Calculated properties

Compound & Space group & lab value & Functional & Remark & Result \\
\hline
monoclinic Ag3MnBr2F6 & C2/m & - & r2SCAN+U & - & 4d orbital population per Ag atom (occupied states) 9.8; EF-referenced center of mass of the occupied Ag 4d partial DOS -2.24 eV; 3d orbital population per Mn atom (occupied states) 4.6; EF-referenced center of mass of the occupied Mn 3d partial DOS -5.03 eV; 4p orbital population per Br atom (occupied states) 5.3; EF-referenced center of mass of the occupied Br 4p partial DOS -2.49 eV \\
orthorhombic Zr4BN & Imma & - & r2SCAN & - & G 63.4 GPa; Young's modulus 163 GPa; ν 0.28; density 6.12 g/cm^3; bulk modulus −V(∂P/∂V) 125 GPa; Ranganathan–Ostoja-Starzewski anisotropy index 1.4 \\
orthorhombic MnNbVO6 & Pca2_1 & - & r2SCAN+U & - & absolute value of eQV_zz/h at the niobium nucleus 63.4 MHz; highest NQR transition frequency for Nb 10.5 MHz; V-site Vzz 3.82 ×10²¹ V/m²; asymmetry parameter of the electric field gradient at V 0.48; absolute value of eQV_zz/h at the vanadium nucleus 4.80 MHz; highest NQR transition frequency for V 1.00 MHz \\
rhombohedral Y3HfFe8 & R3m & - & r2SCAN & metallic, and in good metals electrons carry most of the heat & Pugh ratio (K/G) 2.29; vl 4.82 km/s; transverse sound velocity 2.53 km/s; average sound velocity 2.83 km/s; Debye temperature 334 K; minimum lattice thermal conductivity 0.87 W/mK \\
monoclinic NaPb2BiCl8 & P2/m & - & r2SCAN+rVV10 shifted to the HSE06 gap & - & optical absorption edge at 1 μm⁻¹ (direct transitions only) 4.26 eV; theoretical offset of the absorption onset above the band gap 0.42 eV; optical absorption edge at 10 μm⁻¹ (direct transitions only) 4.33 eV; direct-transition absorption coefficient α(589 nm) 0.00 per μm; ideal solar cell efficiency for a 0.5 μm thick absorber with direct absorption only 0.0 % \\
orthorhombic La2PdTe & Cmcm & - & r2SCAN+rVV10 & - & interband imaginary permittivity ε″ at 3 eV 7.3; interband imaginary permittivity ε″ at 5 eV 8.8 \\
ScMgZn10 & Pmmm & - & r2SCAN & - & K0 87 GPa \\
monoclinic Sc8NiSn2 & C2/m & - & r2SCAN & - & partial DOS of Sc 3d states at EF per eV and Sc atom 0.95; partial DOS of Ni 3d states at EF per eV and Ni atom 0.43; partial DOS of Sn 5s states at EF per eV and Sn atom 0.009; partial DOS of Sn 5p states at EF per eV and Sn atom 0.12 \\
monoclinic P & C2/m & P (black phosphorus (orthorhombic), Cmce): band gap 0.33 eV (4.4 K, scanning tunneling spectroscopy); P (orthorhombic black phosphorus (A17), Cmce): band gap 0.35 eV & HSE06 & - & theoretical smallest direct gap 3.74 eV; theoretical band gap including spin-orbit coupling 3.37 eV \\
monoclinic C23H38N2O & C2 & - & HSE06 & - & theoretical smallest direct gap 5.71 eV; theoretical band gap including spin-orbit coupling 5.66 eV \\
rhombohedral Cs2Ni3VF12 & R-3m & - & r2SCAN+U & - & 2p orbital population per F atom (occupied states) 5.7; occupied F 2p band center relative to the valence band maximum -3.84 eV \\
orthorhombic Gd2Ir2Be & Immm & - & r2SCAN & - & cell volume per atom 19.1 A^3/atom \\